First-principles data

* NbHf2MoC4 (Cmm2): rSCAN density of states within about 0.2 eV of the Fermi level 0.671 states/eV per atom
* zincblende indium phosphide (F-43m), -0.75% [110] uniaxial strain: GLLB-SC electron effective mass 0.08 m_e [experimental value: unstrained InP (F-43m): electron mass = 0.079 m_e (298 K, density-of-states)]
* cubic sodium iodide (Fm-3m): PBE density 3.587 g/cm³, mean distance to the nearest neighbour 3.261 Å, lattice constant a 6.523 Å, mean distance from the I site to its 6 nearest neighbours 3.261 Å [experimental value: density = 3.667 g/cm³ (cubic, 298 K), a = 6.462 Å (NaCl structure)]
* gallium(II) sulfide, sheet, strained +3% along both in-plane axes: HSE06@PBE ionization potential 6.58 eV
* orthorhombic F7 Fe1 Hg1 Li2 (Imma): r2SCAN largest spin moment on one atom 4.290 μB
* tetragonal manganese gallium nitride (P4/mmm): PBEsol (remark: not the ground state; doubtful: the cells may be in different spin or electronic states, so their differences needn't come from the stated change) density of states within about 0.4 eV of the Fermi level 0.914 states/eV per atom, largest spin moment on one atom 1.515 μB [experimental value: Mn3GaN (cubic, Pm-3m): ordered moment = 2.34 μB (for Mn, 4.2 K)]
* tetragonal ordered Ge2.5Sn0.5N4 (I-4): optB88-vdW electron effective mass 0.17 m_e
* w-boron nitride: PBE (remark: doubtful: it includes the strain energy of another functional's geometry) energy relative to the Fmm2 structure 68.39 meV/atom
* monoclinic Cd2 Mg1 (C2/m), +1% (001) biaxial strain: MACE-MPA-0 (machine-learned potential) energy relative to the unstrained cell 0.717 meV/atom, mean in-plane stress, positive in tension 0.522 GPa
* antimony telluride, sheet, uniaxial strain of -1.6% parallel to the shortest primitive vector: PET-OMat-S (machine-learned potential) energy relative to the unstrained cell 1.113 meV/atom, uniaxial stress, positive in tension -0.713 N/m
* trigonal ordered GaSe0.75S0.25 (P3m1): PBE+D3(BJ) hole mass (harmonic mean over directions) 0.250 m_e
* pyrochlore AgTaO3 (Fd-3m), -2.4% biaxial strain in the (110) plane: PBE volume 14.2 Å³/atom [experimental value: unstrained AgTaO3 (R3c): volume = 12.10 Å³/atom (diffraction)]
* Ag1 Bi1 Cl4, sheet: PBEsol ionization potential 6.22 eV
* tetragonal zinc germanium arsenide (P-4m2): PBEsol (remark: doubtful: it includes the strain energy of another functional's geometry) formation energy -0.09 eV/atom [experimental value: ZnGeAs2 (I-42d): formation enthalpy = -73.2 kJ/mol]
* InAlPSb (P-4m2), -1% uniaxial strain along [100]: B3PW91 computed band gap 1.22 eV
* EuTiO3 (I4/mcm): PBE+U volume 12.2 Å³/atom [experimental value: EuTiO3 (Pm-3m): volume = 11.91 Å³/atom (diffraction)]